DFT results

Task: estimate the DFT-r2SCAN result for monoclinic boron carbide (Cm, No. 8) (r2SCAN-D4 optimized structure).
Answer: optical permittivity ε_opt 6.77

Task: estimate the revPBE+D3 result for orthorhombic iodine (Cmce, No. 64).
Answer: optical permittivity ε_opt 14.9

Task: estimate the B3LYP result for tetragonal barium molybdate.
Answer: optical permittivity ε_opt 3.16

Task: estimate the DFT-r2SCAN result for monoclinic calcium metavanadate (C2/m, No. 12) (based on the r²SCAN-rVV10 crystal structure).
Answer: optical permittivity ε_opt 3.93

Q: What does r²SCAN+U with independent particles and r²SCAN+U's gap give for corundum-type chromia (structure optimized with r2SCAN+U)?
A: The optical permittivity ε_opt is 5.98.
Measurements on it find an electronic permittivity of 6.5 (from n squared).

Task: estimate the PBE+D3 result for diamond (carbon).
Answer: optical permittivity ε_opt 5.83
Experiment gives it an electronic permittivity of 5.5 (diamond, 300 K).

Q: What does PBE0 give for NiWO4 (P2/c)?
A: The optical permittivity ε_opt is 4.83.

Q: What does r²SCAN+rVV10 with independent particles and HSE06's gap give for CsCl-type CsBr (Pm-3m) (on the r2SCAN+rVV10 structure)?
A: The optical permittivity ε_opt is 3.06.
Experiment gives CsBr (Pm-3m) an electronic permittivity of 2.83.